First-principles data

intermetallic AgAuSn [F-43m, no. 216] was studied in PET-MAD-S 1.6 (machine-learned potential) (remark: without LO-TO splitting), where its top optical phonon equals 134 cm⁻¹.

LuInSe2 [R3m] was studied in PET-OMat-S (machine-learned potential) (remark: without LO-TO splitting), where its top optical phonon equals 158 cm⁻¹.

Within DFT-LDA, CsLiTeCl₆ [P312, no. 149] (remark: doubtful) is found to have a hole mass (harmonic mean over directions) of 5.698 m_e.

Within rSCAN, the hafnium molybdenum nitride Hf₃MoN [Pm-3m, no. 221] is found to have an energy of formation of -0.78 eV per atom.

CsBrI₂ [R-3m, no. 166] was studied in HSE06 hybrid DFT, where its computed smallest direct gap equals 2.605 eV.

intermetallic LuZn₂In [Fm-3m, no. 225] was studied in PET-OMat-S (machine-learned potential), where its longitudinal speed of sound in a polycrystal equals 3.322 km/s, its transverse speed of sound in a polycrystal equals 1.602 km/s and its elastic Debye temperature equals 197.9 K.

ordered CaS₀.₅Te₀.₅ [P4/mmm, no. 123] was studied in DFT (PBEsol), where its lowest optical phonon at the zone centre (negative if imaginary) equals 67.08 cm⁻¹.

the copper bismuth telluride Cu₃BiTe₄ [I4/mmm, no. 139] was studied in HSE06 hybrid DFT, where its volume equals 24.4 Å³ per atom.

VAsP [C2/m, no. 12] was studied in SOGGA, where its energy of formation equals -0.59 eV per atom.

Within PET-MAD-S 1.6 (machine-learned potential), ordered W₀.₇₅Mo₀.₂₅N [Pm, no. 6] is found to have an energy of formation of -0.18 eV per atom.

Within DFT (PBEsol), BaAgSi [P63/mmc] is found to have a resistivity at 300 K of 34.6 μΩ cm.

CdZn4S2Te3 [R3m] (+1.6% biaxial strain in the (10-10) plane) was studied in Stillinger-Weber (force field), where its volume equals 26.4 Å³ per atom.

Within r2SCAN meta-GGA, the potassium gold sulfide K₃AuS₂ [R-3c, no. 167] is found to have a highest zone-centre vibration of the computed cell of 344.1 cm⁻¹.

Experiment gives Te (P3121) a band gap of 0.33 eV. Te [P3₁21, no. 152] was studied in HSE06 hybrid DFT, where its computed band gap equals 1.01 eV.

Within r²SCAN+D3(BJ), CuAlCOCl₄ [P-1, no. 2] (uniaxial strain ε = -0.5% along [100]) is found to have a lowest optical phonon at the zone centre (negative if imaginary) of 34.89 cm⁻¹.

InAlAsSb [P222₁, no. 17] was studied in HSEsol, where its computed band gap equals 0.85 eV.

Within r²SCAN+rVV10, Ti₃Ta₂NbFe₃Ru₃ [Cmm2, no. 35] is found to have a density of states within about 0.4 eV of the Fermi level of 0.576 states/eV per atom, a spin polarisation near the Fermi level of 44.06 % and a largest spin moment on one atom of 1.692 μB.

vacancy-ordered double perovskite Rb₂TiCl₆ [Fm-3m, no. 225] was studied in r2SCAN meta-GGA, where its lowest optical phonon at the zone centre (negative if imaginary) equals 42.38 cm⁻¹, its mean electronic relative permittivity equals 3.109, its long-wavelength refractive index (mean over directions) equals 1.763 and its birefringence (extraordinary less ordinary index) equals 0.000.

the yttrium rhodium nickel boride YRh₂NiB [P4/mmm, no. 123] was studied in BLYP, where its density of states within about 0.2 eV of the Fermi level equals 0.092 states/eV per atom.

the indium aluminum gallium selenide In₂AlGaSe₄ [P1, no. 1] ((001) biaxial strain, ε = +1.6%) was studied in PET-MAD-S 1.6 (machine-learned potential), where its energy relative to the unstrained cell equals 2.054 meV/atom and its mean in-plane stress, positive in tension equals 0.737 GPa.

Cs₃SbF₆ [R3, no. 146] was studied in DFT (PBEsol) (remark: doubtful: two programs disagree under PBEsol), where its mean electron mass equals 1.42 electron masses.

Within DFT (PBEsol), Al₃P₂Sb [I-4m2, no. 119] ((001) biaxial strain, ε = -2%) is found to have an energy relative to the unstrained cell of 6.514 meV/atom and a mean in-plane stress, positive in tension of -2.307 GPa.

Within SevenNet-0 (machine-learned potential), intermetallic TaVAu₆ [Cmmm, no. 65] is found to have an energy of formation of -0.04 eV per atom.

Within HSE06 hybrid DFT, the calcium nickel silver silicide CaNiAgSi₂ [F222, no. 22] is found to have a computed band gap of 0.00 eV.

Within r2SCAN meta-GGA, the lead aluminum niobium oxide Pb₂AlNbO₆ [Fm-3m, no. 225] (shear strain of +3.6% between the [001] and [110] directions) is found to have a mean distance to the nearest neighbour of 2.095 Å, a shortest distance from Pb to its first shell of neighbours of 2.726 Å and a longest distance from Pb to its first shell of neighbours of 2.827 Å.

the indium nitride InN [F-43m, no. 216] ((001) biaxial strain, ε = +1.2%) was studied in PET-OMAD-S+D3(BJ) (machine-learned potential), where its energy relative to the unstrained cell equals 1.775 meV/atom and its mean in-plane stress, positive in tension equals 1.514 GPa.

GaAl2BAs4 [R3m] was studied in GFN1-xTB (tight binding), where its lowest optical phonon at the zone centre (negative if imaginary) equals 32.41 cm⁻¹.

Within DFT (PBEsol), FrLiHgS2 [I-4m2] (+1.5% shear strain between [110] and [001]) is found to have a lowest optical phonon at the zone centre (negative if imaginary) of 40.14 cm⁻¹.

PbMnF6 [R-3m] was studied in DFT (PBEsol), where its lowest optical phonon at the zone centre (negative if imaginary) equals -32.67 cm⁻¹.

Within DFT-LDA, intermetallic Au₂Ag₃ [C2/m, no. 12] is found to have a computed band gap of 0.00 eV.

Within HSE06 hybrid DFT, the strontium yttrium lithium selenide SrYLiSe₃ [Cmcm, no. 63] is found to have an energy of formation of -2.01 eV per atom.

In2Al2As3Bi [R3m] was studied in HSE06 hybrid DFT, where its density of states within about 0.2 eV of the Fermi level equals 0.037 states/eV per atom.